Al1 Rb1 Si1 in P-6m2, No. 187 / DFT-PBEsol / formation energy 0.00 eV per atom
Pb4SSeTe2 in Pmm2 / vdW-DF-C09 (remark: doubtful) / electron effective mass m* 0.15 m_e
Al2 Ba2 Ge1 Si1 Zn4 in Amm2, No. 38, -1.5% uniaxial strain parallel to [001] / DFT-PBEsol / lowest ω_opt(Γ) (< 0 if imaginary) 51.11 cm⁻¹
Cu3 Na1 S2 in P-3m1, No. 164 / DFT-PBEsol / electron effective mass m* 0.27 m_e
F1 O1 Tb1 in P4/nmm, No. 129, using the ErOF cell parameters / DFT-PBEsol / ⟨dNN⟩ 2.260 Å / mean distance between the terbium site and the 9 closest atoms 2.363 Å
MoAlSi in P3212, on the lattice of TaAlSi / HISS / average DOS within approximately ±0.2 eV of the Fermi level 0.436 states/eV per atom
Ag1 Al2 Y1 Zn1 in I4mm, No. 107 / DFT-r2SCAN / atomic volume 19.1 A^3/atom
Au2 Cd2 Mg1 Y1 in P-3m1, No. 164, (0001) plane strained biaxially by +1.5%, remaining dimensions unchanged / DFT-r2SCAN / average DOS within approximately ±0.2 eV of the Fermi level 0.454 states/eV per atom / E_strained − E_unstrained 6.674 meV/atom / avg. in-plane stress (+ = tension) 3.266 GPa
Mo1 Te4 W1 in P-6m2, No. 187, (1+1) SL / rVV10 (remark: doubtful) / harmonic mean of the directional hole effective masses 1.377 m_e
Al1 Au2 Ba1 Ca1 in I-4m2, No. 119 / PET-OMAD-S (machine-learned potential) (remark: without LO-TO splitting) / highest-frequency Γ mode without LO–TO splitting 237 cm⁻¹
As1 Cs5 Cu1 Sb1 in R3m, No. 160 / ωB97X / calculated band gap 5.09 eV
ReB2-type RuB2 in P63/mmc, No. 194 / DFT (LDA) / formation energy -0.30 eV per atom
Al1 In3 O8 Zn2 in R-3m, No. 166 / r2SCAN+D4 / formation energy -2.03 eV per atom
Cd5 Se1 Te4 in R3m, No. 160 / DFT-r2SCAN / harmonic mean of the directional hole effective masses 0.218 m_e
tetradymite (Bi2Te2S) in R-3m, +2.4% shear strain between [11-20] and [0001] / B3LYP / calculated band gap 1.15 eV [experimental value: unstrained Bi2Te2S (R-3m): band gap 0.22 eV (polycrystal, from the Seebeck coefficient against temperature)]
BaO2 in Immm / DFT (LDA) / atomic volume 17.1 A^3/atom [experimental value: BaO2 (I4/mmm): volume 16.52 Å³/atom (diffraction)]
F2 K1 N4 Rb3 in Cm, No. 8 / PET-MAD-S 1.6 (machine-learned potential) / formation energy -1.27 eV per atom
Li1 Nb1 Rh1 Tl1 in F-43m, No. 216 / RPA@r2SCAN / formation energy -0.22 eV per atom
C2 Cr1 N4 Nb4 V1 in Cm, No. 8, -1.5% equibiaxial strain in (100) / DFT-PBEsol / average DOS within approximately ±0.4 eV of the Fermi level 0.372 states/eV per atom / E_strained − E_unstrained 10.27 meV/atom / avg. in-plane stress (+ = tension) -11.33 GPa
Ag1 Cu1 N2 O2 Sn2 in Pm, No. 6, using the CuAgGe2N2O2 cell parameters / TASK (remark: doubtful: the gap is so narrow that the bands may be crossed or inverted) / calculated minimum direct band gap 0.716 eV
In2 Lu2 S1 Se5 in Cm, No. 8 / PET-OMAD-S+D3(BJ) (machine-learned potential) / Voigt–Reuss–Hill shear modulus 15.17 GPa / VRH-averaged elastic modulus E 40.71 GPa / ν (Hill average) 0.342
Au1 Cu2 Sb1 Se4 in I-42m, No. 121 / DFT (LDA) (remark: doubtful: it includes the strain energy of another functional's geometry) / Cu3SbSe4–Au3SbSe4 mixing energy (I-42m endmembers as reference) 4.069 meV/atom
CaPdNiP2 in I-4m2 / DFT-r2SCAN (remark: without LO-TO splitting) / highest-frequency Γ mode without LO–TO splitting 401 cm⁻¹
ZnNb2B6 in P6/mmm / DFT-HSE06 / lowest ω_opt(Γ) (< 0 if imaginary) 127.2 cm⁻¹